Computed values

Cu2GeO4 (Fddd), +2% biaxial strain in the (110) plane; PBEsol (remark: doubtful: it relaxed to a cell whose proportions differ from the given one's by over 8%; without LO-TO splitting); top zone-centre optical mode: 721 1/cm
ordered Sc0.5Al0.25Ga0.25N (R3m); RPA@r2SCAN; formation energy: -1.39 eV atom⁻¹
CaO2 (C2/c); PBEsol; frequency of the lowest Γ-point optical mode (negative values denote imaginary frequencies): 165.4 1/cm; mean high-frequency relative permittivity: 3.484; direction-averaged n(0): 1.867 [lab value: CaO2 (tetragonal, I4/mmm): refractive index 1.895 (at 589 nm)]
AlGa4NSb4 (R3m); HSE06; formation energy: 0.03 eV atom⁻¹
CO2 (Pa-3), at 6 GPa; HSE06+D3; frequency of the lowest Γ-point optical mode (negative values denote imaginary frequencies): 106.0 1/cm
rhombohedral boron nitride; rev-vdW-DF2; frequency of the lowest Γ-point optical mode (negative values denote imaginary frequencies): 742.3 1/cm
AgAu2Mg3 (P4/mmm), on the lattice of Mg3Ir2Ag; r2SCAN; DOS near EF (about ±0.2 eV): 0.240 states/eV per atom; intraband plasma frequency ωp (isotropic average): 8.420 eV; basal-plane Drude plasma energy ħω_p: 8.635 eV; ħω_p,c: 7.972 eV; direction-averaged resistivity scaling figure of merit (ρ0λ): 9.513 10⁻¹⁶ Ω m²; basal-plane ρλ: 9.072 10⁻¹⁶ Ω m²
ordered LiIn0.5Ga0.5O2 (I-4), at 12 GPa; GLLB-SC; theoretical minimum direct band gap: 4.875 eV
fluorite-type LaH2 (Fm-3m), +2% biaxial strain in the (110) plane; LDA; DOS near EF (about ±0.2 eV): 0.323 states/eV per atom; mean magnitude of the group velocity on the Fermi surface: 5.009 10⁵ m/s; energy difference ΔE with respect to the unstrained lattice: 4.317 meV per atom; average of the two in-plane principal stresses (tension taken as positive): 2.640 GPa
BiBrCa4STe (I-4m2); MACE-MPA-0 (machine-learned potential); compression modulus: 36 GPa
Cu2La2Zn (Immm); PET-OMat-S (machine-learned potential); formation energy: -0.24 eV atom⁻¹
ScNi2Al (P63/mmc); MACE-MPA-0 (machine-learned potential); formation energy: -0.60 eV atom⁻¹
wurtzite magnesium telluride; PBEsol; cell volume per atom: 33.4 Å³ per atom [lab value: volume 32.42 Å³/atom (diffraction)]
LaYCN2O2 (P3m1), at 5 GPa; HSE06; frequency of the lowest Γ-point optical mode (negative values denote imaginary frequencies): 106.5 1/cm
AgScSeTe (R-3m); LDA; cell volume per atom: 23.3 Å³ per atom
InGa4N5 (Imm2); PET-OMAD-S (machine-learned potential); θD^el: 527.9 K
GaHfTi2 (Pmmm); PBEsol; ρ(300 K): 40.7 μΩ cm
La6MnN2Zn (I4/mmm); r2SCAN; DOS near EF (about ±0.2 eV): 0.733 states/eV per atom; spin polarization P close to the Fermi level: -28.47 %; maximum atom-resolved spin moment: 4.557 μB
Be5Pt (F-43m), +2.25% shear strain between [001] and [110]; LDA (remark: doubtful: the gap is so narrow that the bands may be crossed or inverted); theoretical minimum direct band gap: 0.769 eV
K2Tl3InBr6 (C2); HSE06; theoretical minimum direct band gap: 3.292 eV
Ga2Ni4ScZr (P-6m2), on the lattice of LaZrNi4Ga2; r2SCAN+rVV10; DOS near EF (about ±0.2 eV): 0.660 states/eV per atom
Cd2PbSTe2 (P3m1); MS-PBEl; theoretical band gap: 0.66 eV
Se4SnTe (C2/m); PET-OMat-S+D3(BJ) (machine-learned potential); compression modulus: 35 GPa
tin monoselenide (SnSe) (R-3m); BEEF-vdW (remark: doubtful: it relaxed to a cell whose proportions differ from the given one's by over 8%); cell volume per atom: 33.2 Å³ per atom [lab value: SnSe (Fm-3m): volume 27.27 Å³/atom (diffraction)]